crystal & symmetry & system & theory & remark & result & expt. \\
\hline
orthorhombic CsSmCdSe$_3$ & Cmcm, #63 & structure from r2SCAN with the rVV10 vdW correction & an optimally tuned hybrid & 4f levels left out & calculated energy gap 3.76 eV & band gap 2.47 eV (single crystal, (010) face) \\
rock-salt YbSe & Fm-3m & - & HSEsol & - & cell volume per atom 25.4 Å³ per atom & volume 26.09 Å³/atom (diffraction) \\
rock-salt SrO & - & - & B3LYP & - & a-axis lattice constant 5.203 Å & a = 5.14 Å (rock salt, 298 K) \\
BaHgS2 & Pmc21 & - & RPBE & - & cell volume per atom 30.6 Å³ per atom & volume 27.86 Å³/atom (296 K, diffraction) \\
orthorhombic Co$_2$Si & Pnma, #62 & - & r²SCAN & - & a-axis lattice constant 4.850 Å; lattice parameter b 3.703 Å; unit-cell parameter c 6.961 Å & a = 4.906, b = 3.729, c = 7.09 Å (powder, Guinier X-ray diffraction, on the paper's own axes) \\
orthorhombic OsSb$_2$ & Pnnm, #58 & structure from r2SCAN relaxation & B3LYP & - & calculated energy gap 1.25 eV & band gap 0.2 eV \\
Na2In2GeSe6 & Cc & on the r2SCAN+rVV10 structure & G0W0 from HSE06 & - & calculated energy gap 3.20 eV & band gap 2.47 eV (monoclinic) \\
cubic BAs & F-43m, #216 & - & revTPSS & without LO-TO splitting & highest phonon wavenumber at q = 0 (without LO–TO splitting) 686 1/cm & highest zone-centre phonon 698 cm⁻¹ (zinc blende, single crystal, 294 K, Raman spectroscopy) \\